First-principles data

* Pb2HfTiO6 (P4mm): SevenNet-l3i5 (machine-learned potential) frequency of the lowest Γ-point optical mode (negative values denote imaginary frequencies) -64.89 cm-1
* MgPbC2N4 (C2/m): PET-OMAD-S (machine-learned potential) atomic volume 13.7 Å3/atom
* K2PtBr6 (Fm-3m), at 2 gigapascals: SCAN (remark: doubtful) reciprocal of the direction-averaged inverse hole effective mass 0.816 m0
* Ca3SnS (Pm-3m), fixed Ca3GeS cell: PET-OMAD-S (machine-learned potential) Voigt–Reuss–Hill shear modulus 30.40 GPa, Young's modulus (Voigt–Reuss–Hill average) 75.00 GPa, elastic tensor component C11 117.2 GPa, elastic tensor component C12 11.80 GPa, elastic tensor component C44 20.68 GPa
* BaSrZr2O6 (P4/mmm), +1.2% biaxial strain in the (001) plane: PBEsol computed minimum direct band gap 3.201 eV
* Pt2PdNiSi4 (Pm), at 10 GPa: PBE a 5.412 Å, cell length b 3.484 Å, unit cell dimension c 5.851 Å, calculated density 10.05 g/cm3, avg. NN distance rNN 2.364 Å, shortest Pt–neighbor distance in the first coordination shell 2.350 Å
* FeSi2 (Fmmm), on the lattice of FeGe2: PBEsol avg. NN distance rNN 2.489 Å, average of the 15 shortest interatomic distances from the Si site 2.865 Å
* HfSiO4 (Cmmm): PBEsol+U computed minimum direct band gap 1.929 eV
* zincblende TaC: PBE atomic volume 14.1 Å3/atom; vs expt.: TaC (Fm-3m): volume = 11.04 Å³/atom (diffraction)
* Mn2AsCl (P4mm), (001) biaxial strain, ε = +2.4%: rev-vdW-DF2 relative change in the (001) interplanar spacing -2.998 %
* wurtzite MgTe: HSE06 computed energy gap 3.29 eV; vs expt.: band gap = 3.49 eV (β, wurtzite, direct)
* Fe5CuSe6 (R-3), (0001) biaxial strain, ε = +1.5%: PBEsol density of states within about 0.4 eV of the Fermi energy 0.994 states/eV per atom, spin polarization ratio near the Fermi energy -39.80 %, maximum site-projected spin moment 2.580 Bohr magnetons
* Ti2P2As3I3 (Cm), uniaxially strained by -3% along [010]: PBE+D3(BJ) a 6.934 Å, cell length b 10.77 Å, unit cell dimension c 6.820 Å, calculated density 5.272 g/cm3, avg. NN distance rNN 2.438 Å, shortest As–neighbor distance in the first coordination shell 2.247 Å
* Ge3N4 (I-43d), (110) biaxial strain, ε = -2.25%: HSE06@PBE computed energy gap 3.23 eV
* Al3AsSb2 (I-4m2): r2SCAN reciprocal of the direction-averaged inverse hole effective mass 0.218 m0
* Cd4S2SeTe (Cmmm): PBEsol formation energy -0.40 eV atom⁻¹
* Fe14CoNi (Cmmm), (001) biaxial strain, ε = -1%: PBE density of states within about 0.4 eV of the Fermi energy 0.864 states/eV per atom, spin polarization ratio near the Fermi energy -4.67 %, maximum site-projected spin moment 2.524 Bohr magnetons, strain energy 2.782 meV/atom, mean biaxial stress (tension positive) -3.502 GPa
* In4Te2SeS (P3m1), (0001) biaxial strain, ε = -1.5%: PBE+D3(BJ) a 4.070 Å, unit cell dimension c 17.01 Å, calculated density 5.617 g/cm3, avg. NN distance rNN 2.706 Å, shortest Se–neighbor distance in the first coordination shell 2.663 Å, largest Se–ligand distance in the first coordination shell 2.663 Å
* GeNb3C3Sn (Pm): PBEsol density of states within about 0.2 eV of the Fermi energy 0.383 states/eV per atom
* AlSb: RPBE+D4 total (electronic + ionic) dielectric constant 12.4; vs expt.: static permittivity = 11.21 (300 K, from infrared measurement)
* MgGeAs2 (Pna21): PET-OMat-S+D3(BJ) (machine-learned potential) (remark: without LO-TO splitting) highest optical phonon frequency at Γ 300 cm-1
* KAu5 (P6/mmm): LDA atomic volume 20.1 Å3/atom; vs expt.: volume = 20.75 Å³/atom (diffraction)
* Sr2AlNbO6 (P4/mmm): SevenNet-0 (machine-learned potential) frequency of the lowest Γ-point optical mode (negative values denote imaginary frequencies) 66.29 cm-1
* Ti10NiAl4Sb (I422): PBE formation energy -0.28 eV atom⁻¹